Computed values

Experimentally, Ni3TeO6 (R3) has a band gap of 2.6 eV (single crystal, optical transmittance). DFT (r2SCAN) predicts that trinickel tellurate (space group R3, no. 146) has a calculated smallest valence-to-conduction band separation at the same k-point of 1.77 eV. As measured, LiLuF4 (I41/a) has a band gap of 11.0 eV (scheelite) and a density of 6.186 g/cm³ (scheelite, 300 K). hybrid DFT (HSE06) predicts that LiLuF4 (space group I41/a) has a calculated smallest valence-to-conduction band separation at the same k-point of 10.03 eV, a theoretical density of 6.14 g/cm³ and a signed distance to the hull of all other phases (positive above) of -36 meV atom⁻¹. r2SCAN+rVV10 predicts that FeIn2O4(OH) (space group R3m, no. 160) has a calculated smallest valence-to-conduction band separation at the same k-point of 1.47 eV. DFT (r2SCAN) predicts that RbYO2 (space group R-3m, no. 166) has a calculated smallest valence-to-conduction band separation at the same k-point of 4.31 eV. hybrid DFT (HSE06) gives thallium monofluoride (space group P4/nmm, no. 129) a calculated smallest valence-to-conduction band separation at the same k-point of 3.85 eV. r2SCAN+D4 gives P2NH3I4 (space group P1, no. 1) a calculated smallest valence-to-conduction band separation at the same k-point of 1.58 eV. hybrid DFT (HSE06) gives Ag2Sn2Te3 (space group P-3m1, no. 164) a calculated smallest valence-to-conduction band separation at the same k-point of 1.03 eV. r2SCANh predicts that caesium tellurite (space group P3m1, no. 156) has a calculated smallest valence-to-conduction band separation at the same k-point of 4.46 eV and a theoretical density of 4.50 g/cm³.